Compound & Symmetry & measured & Functional & Result \\
\hline
Sc$_2$YGdO$_6$ & Pmn2$_1$ & - & optB88-vdW+U & CBM effective mass 1.76 m0 \\
Rh$_2$Mo & Cmcm & - & HSE12 & mean density of states in a window of roughly ±0.4 eV centred on E$_F$ 0.505 states/eV per atom \\
RhInBr$_6$ & C2 & - & MACE-MPA-0+D3(BJ) (machine-learned potential) & bulk modulus 17 GPa \\
Mn$_2$As & F$\bar{4}$3m & Mn2As (P4/nmm): ordered moment = 3.5 μB (for Mn, neutron powder diffraction) & mBEEF & mean density of states in a window of roughly ±0.2 eV centred on E$_F$ 0.789 states/eV per atom; mean Fermi velocity ⟨v$_F$⟩ 2.689 10⁵ m/s; degree of spin polarisation around E$_F$ -13.92 %; max. atomic spin moment m$_s$ 2.753 μB \\